Computed values

| formula | symmetry | method | cell volume per atom [Å³/atom] | experimental value |
|---|---|---|---|---|
| GaAs | #12 | PBEsol | 23 | GaAs (F-43m): volume 22.59 Å³/atom (diffraction) |